Calculated properties

MnSeO3 (space group P21/c); r²SCAN+U; atomic volume 15.0 Å³/atom; vs experimental value: volume = 14.35 Å³/atom (293 K, diffraction)
F7MnPa (space group Imma); r²SCAN+U; calculated E_g (direct) 1.48 eV
La3Sn5 (space group Cmcm); r²SCAN; atomic volume 29.4 Å³/atom
Sr2EuSbO6 (space group R-3); r²SCAN; formation energy per atom -2.73 eV per atom
Bi3Br2I2Sb (space group Cm); HSE06; calculated bandgap energy 1.00 eV
Cs5GdTe4 (space group I-4); PBE; formation energy per atom -1.14 eV per atom
MoO7P2 (space group Pa-3); r²SCAN+U; density ρ 3.16 g/cm³
ullmannite-type IrSSb, start: r²SCAN; G0W0@r²SCAN; lowest direct E_g^QP (G0W0 from r2SCAN) 2.14 eV; difference between the direct and fundamental band gaps (G0W0 from r2SCAN) 0.21 eV